Computed values

zinc-blende gallium(III) nitride, ε_[001] = +1.6%, uniaxial by LDA => lowest optical phonon at the zone centre (negative if imaginary) 546.1 cm⁻¹
cubic silicon nitride by LDA => computed band gap 3.30 eV; vs measured: band gap = 4.8 eV (cubic spinel, powder, soft X-ray absorption and emission spectroscopy)
ordered Sr0.5Ca0.5O (P-6m2), ε_[1-100] = -1%, uniaxial by PBE+D3 => volume 15.5 Å³ per atom
Pd3Ge (Pm-3m) by LAK => mean Fermi velocity 2.536 10⁵ m/s
PdAuSn8 (C222), +0.75% biaxial strain parallel to (001) by PBEsol => longest distance from Sn to its first shell of neighbours 3.066 Å, strain normal to the (001) plane -0.677 %
Sb7GaP4As4 (Pmm2) by PET-OMAD-S (machine-learned potential) => lowest optical phonon at the zone centre (negative if imaginary) 24.14 cm⁻¹
α-cobalt by PBE => lattice constant a 2.493 Å, lattice constant c 4.023 Å, density 9.041 g/cm³, mean distance to the nearest neighbour 2.473 Å, shortest distance from Co to another atom 2.473 Å; vs measured: a = 2.507 Å (hcp, bulk), density = 8.862 g/cm³ (hcp)
Ag2CoAl (P3m1), at 2.5 GPa by LDA => computed band gap 0.00 eV
Mn2CoPd (P4/mmm), ε_[001] = +1%, uniaxial by LDA => magnetic moment 2.22 μB per atom
Cu2PF (R-3m), at 6 GPa by PBEsol => volume 11.5 Å³ per atom
high-temperature V3O5 (C2/c), -2% biaxial strain in the (001) plane by PBEsol => longest distance from O to its first shell of neighbours 2.082 Å, strain normal to the (001) plane 1.898 %
RhCu (Pm-3m) by PBEsol (remark: doubtful: it includes the strain energy of another functional's geometry) => formation energy 0.19 eV per atom
ordered In0.5Ga0.5Se, two-dimensional structure by PBE (remark: doubtful) => electron affinity 4.42 eV
NbMo2VS8 (P-6m2) by PBE+D3(BJ) => volume 17.4 Å³ per atom
Cd3PbS3Se (P3m1) by PET-MAD-S 1.6 (machine-learned potential) (remark: without LO-TO splitting) => highest zone-center phonon 291 cm⁻¹
aluminium phosphide (P-6m2) by r²SCAN+rVV10 (remark: doubtful: it relaxed to a cell whose proportions differ from the given one's by over 8%) => volume 22.1 Å³ per atom